We ran r2SCAN meta-GGA on hexagonal TiNi3 (No. 194) and found that its E_form is -0.5 eV atom⁻¹. Experimentally, TiNi3 (D024, P63/mmc) has a formation enthalpy of -140 kJ/mol.

We ran r2SCAN meta-GGA on orthorhombic Al2CO (No. 33) and found that its ρ is 3.06 g cm⁻³, its E_compound − E_competing phases is 81 meV/atom and its cohesive energy (E_coh) is 5.84 eV atom⁻¹. Experimentally, Al2CO (wurtzite, P63mc) has a density of 3.09 g/cm³ (X-ray density).

When Sr2CuGe2O7 (C2/c) is calculated with r2SCAN meta-GGA, the ρ is 4.86 g cm⁻³, the E_compound − E_competing phases is 56 meV/atom and the cohesive energy (E_coh) is 5.10 eV atom⁻¹.

When monoclinic KClO3 (No. 11) is calculated with the RPA on formation and cohesion (on PBEsol's orbitals), the RPA atomization energy per atom is 2.53 eV atom⁻¹ and the formation energy E_f at the RPA level is -0.71 eV atom⁻¹. Experimentally, it has a formation enthalpy of -397.7 kJ/mol (298.15 K, National Bureau of Standards evaluation of thermochemical measurements).

We ran r2SCAN meta-GGA on RhSbO4 (P-421m) and found that its clamped-ion permittivity ε∞ computed with the r2SCAN functional is 6.48.

When monoclinic CaCrO(AsO4) (No. 15) is calculated with r2SCAN+U, the ρ is 4.30 g cm⁻³ and the E_compound − E_competing phases is 45 meV/atom.

We ran HSE06 hybrid DFT on CaCd(OH)4 (Pm) and found that its computed Eg is 4.5 eV.

When tetragonal MgCoN (No. 131) is calculated with r2SCAN meta-GGA, the ρ is 4.42 g cm⁻³, the cohesive energy (E_coh) is 4.07 eV atom⁻¹ and the N(EF) is 0.23 per eV per atom.